{"formula": "CaCl2", "sg": "Fm-3m", "experiment": "CaCl2 (Pnnm): volume 28.09 Å³/atom (diffraction)", "xc": "revPBE", "V/N [Å³/atom]": 26.8}
{"formula": "LaLuSc2O6", "sg": "I-42m", "xc": "HSE03", "calculated VBM–CBM gap [eV]": 4.63}
{"formula": "Cu2SeCl2", "sg": "Pmmm", "xc": "r²SCAN+D3(BJ)", "near-Fermi-level density of states (DOS, window half-width ≈ 0.2 eV) [states/eV per atom]": 0.755}
{"formula": "MgCoO2", "sg": "Ama2", "xc": "rigid-ion Morse (force field)", "bulk modulus [GPa]": 107}
{"formula": "Ag2ZnGeS4", "sg": "I-4", "case": "+1.5% biaxial strain in the (001) plane, other dimensions held", "xc": "PET-OMat-S (machine-learned potential)", "strain-induced change in total energy [meV per atom]": 3.870, "mean in-plane stress σ∥ (positive = tensile) [GPa]": 1.813}
{"formula": "Bi2OSeCl2", "sg": "P-4m2", "xc": "PBEsol", "V/N [Å³/atom]": 22.5}
{"formula": "AlBNP", "sg": "P-6m2", "case": "at 2 GPa", "xc": "HSE06@PBE", "calculated lowest direct bandgap [eV]": 1.214}
{"formula": "MnVO4", "sg": "Cmmm", "case": "-2% biaxial strain in the (001) plane", "xc": "PET-OMat-S (machine-learned potential)", "strain-induced change in total energy [meV per atom]": 8.240, "mean in-plane stress σ∥ (positive = tensile) [GPa]": -6.861}
{"formula": "CdSn3Se4", "sg": "P4mm", "xc": "PBE+D2", "remark": "doubtful", "near-Fermi-level density of states (DOS, window half-width ≈ 0.2 eV) [states/eV per atom]": 0.229}
{"formula": "ScCu4Al8", "sg": "I4/mmm", "xc": "rSCAN", "remark": "doubtful: it includes the strain energy of another functional's geometry", "ΔHf [eV per atom]": -0.31}
{"formula": "InGaN2", "sg": "P-4m2", "experiment": "In0.5Ga0.5N (alloy, wurtzite, P63mc): band gap 1.75 eV (film, 295 K, optical absorption)", "xc": "GW (G₀W₀@PBE)", "calculated VBM–CBM gap [eV]": 0.75}
{"formula": "alpha-Si3N4", "case": "+1.5% biaxial strain in the (0001) plane, other dimensions held", "xc": "PBEsol", "remark": "doubtful", "reciprocal of the direction-averaged inverse hole effective mass [m₀]": 1.338}
{"formula": "Ge4N4OS", "sg": "Cm", "case": "-2% uniaxial strain along [010]", "xc": "HSE06@PBE", "calculated VBM–CBM gap [eV]": 4.15}
{"formula": "CaY2CrO6", "sg": "R-3", "case": "-2% biaxial strain in the (0001) plane", "xc": "BLYP", "net magnetic moment μ [μB/atom]": 0.20}
{"formula": "Ba3ZrTi2O9", "sg": "Pmm2", "case": "+2% uniaxial strain along [001], other dimensions held", "xc": "PBEsol", "strain-induced change in total energy [meV per atom]": 2.604, "longitudinal stress in uniaxial tension (+) or compression (−) [GPa]": 3.346}
{"formula": "B1 TiC", "case": "at 5 GPa", "experiment": "TiC (Fm-3m) at ambient pressure: volume 10.13 Å³/atom (diffraction)", "xc": "PBEsol", "V/N [Å³/atom]": 9.7}